Simulation summary

Within r2SCAN+D3(BJ), ordered Hf$_{0.5}$Zr$_{0.5}$S$_{1.5}$Te$_{0.5}$ in Cm, monoclinic is found to have a computed electronic band gap of 0.17 eV.
Within r2SCAN+SOC, Cs$_2$Al$_2$As$_2$S in C2/m, monoclinic (at a pressure of 4 GPa) is found to have a computed electronic band gap of 1.88 eV.
PtCo$_2$Pd in P4mm, tetragonal was studied in AM05+SOC, where its computed electronic band gap equals 0.00 eV.
ordered Sc$_{0.8}$Ga$_{0.2}$N in R$\bar{3}$m, rhombohedral was studied in CAM-B3LYP, where its computed electronic band gap equals 4.22 eV.
Measurements on Mo0.8Rh0.2 (alloy) find a band gap of 0 eV (a metal, no gap). Within HSE12s, Mo4Rh in R-3m is found to have a computed electronic band gap of 0.00 eV.
Experiment gives unstrained Al2Pt (Fm-3m) a band gap of 0 eV (a metal, no gap). Al$_2$Pt in I4/mcm, tetragonal (same cell size and shape as Al$_2$Cu) was studied in HISS, where its computed electronic band gap equals 0.00 eV.
Within DFT-HSE06, La4CuIn3 in Pmm2 is found to have a computed electronic band gap of 0.00 eV.
Cs$_4$KNaAt$_6$ in C2/m, monoclinic was studied in PBEsol0, where its computed electronic band gap equals 4.33 eV.
BaMg in Imma was studied in DFT-PBEsol, where its computed electronic band gap equals 0.00 eV.
In experiments on Ga0.25Al0.75N (alloy, wurtzite, P63mc), the band gap is 5.25 eV (film, 300 K, deep-UV photoluminescence). Within HSE12, ordered Ga$_{0.25}$Al$_{0.75}$N in C2/m, monoclinic (-1% isotropic strain within the (001) plane) is found to have a computed electronic band gap of 5.08 eV.
Ta3Nb in Fm-3m was studied in LAK, where its computed electronic band gap equals 0.00 eV.
ordered AlP$_{0.8}$As$_{0.2}$ in I$\bar{4}$m2, tetragonal was studied in DFT-HSE06, where its computed electronic band gap equals 2.20 eV.
Within DFT-HSE06, Heusler Co$_2$FeSi (+0.75% isotropic strain within the (001) plane) is found to have a computed electronic band gap of 0.00 eV.
ordered Mg$_{0.25}$Cd$_{0.5}$Zn$_{0.25}$O in R3m, rhombohedral was studied in sX-LDA, where its computed electronic band gap equals 1.38 eV.
InBiO$_2$ in P6$_3$/mmc, hexagonal was studied in optB88-vdW, where its computed electronic band gap equals 0.00 eV.
Within r2SCAN50, Li$_2$RhO$_2$F in P$\bar{3}$m1, trigonal is found to have a computed electronic band gap of 7.57 eV.
Within DFT-HSE06, half-Heusler ScRhTe (+2.25% equibiaxial strain in (001), other strain components zero) is found to have a computed electronic band gap of 0.72 eV.
TaRh2Cu in Pmmm was studied in DFT-r2SCAN, where its computed electronic band gap equals 0.00 eV.
Within HISS, Sr3CaPt4Ga2 in C2 is found to have a computed electronic band gap of 0.00 eV.
Within PBEsol+D3(BJ)+SOC, Si$_4$GeC$_3$ in P$\bar{4}$3m, cubic is found to have a computed electronic band gap of 0.00 eV.
Within r2SCAN0, ordered CaS$_{0.5}$Se$_{0.5}$ in P4/mmm, tetragonal (+1.5% equibiaxial strain in (001), other strain components zero) is found to have a computed electronic band gap of 4.26 eV.
KCd$_2$InSe$_4$ in I$\bar{4}$2m, tetragonal (+3% isotropic strain within the (001) plane) was studied in DSH, where its computed electronic band gap equals 1.62 eV.
In experiments on unstrained SbNbO4 (Pna21), the band gap is 3.1 eV (powder, diffuse reflectance). Within HSEsol, SbNbO$_4$ in Cmc2$_1$, orthorhombic (-1.6% isotropic strain within the (001) plane) is found to have a computed electronic band gap of 3.27 eV.
Within HSE06+D3(BJ), PtZr$_3$SSe$_7$ in P3m1, trigonal is found to have a computed electronic band gap of 0.21 eV.
TlHBr in Immm, orthorhombic was studied in DD-r2SCANH, where its computed electronic band gap equals 4.57 eV.
ordered Cs$_{0.5}$K$_{0.5}$GeF$_3$ in Pm, monoclinic was studied in DFT-r2SCAN (remark: doubtful: two programs disagree under PBEsol), where its computed electronic band gap equals 4.03 eV.
Within DFT-HSE06, SrMg$_2$SbBi in P3m1, trigonal is found to have a computed electronic band gap of 1.41 eV.
PtSi$_2$ in Fm$\bar{3}$m, cubic was studied in GAM, where its computed electronic band gap equals 0.00 eV.
ordered In$_{0.5}$Al$_{0.5}$P$_{0.75}$As$_{0.25}$ in Amm2, orthorhombic (same cell size and shape as In$_2$Al$_2$P$_3$Sb) was studied in DFT-HSE06, where its computed electronic band gap equals 1.77 eV.
Pb$_3$Ge$_2$Se$_2$Te$_3$ in R3m, rhombohedral was studied in DD-r2SCANH, where its computed electronic band gap equals 1.09 eV.
Within DFT (LDA), Li$_{12}$BiSb$_3$ in Pm$\bar{3}$m, cubic is found to have a computed electronic band gap of 0.46 eV.
Within DFT-PBEsol, MgCd2WN4 in I-42m is found to have a computed electronic band gap of 1.35 eV.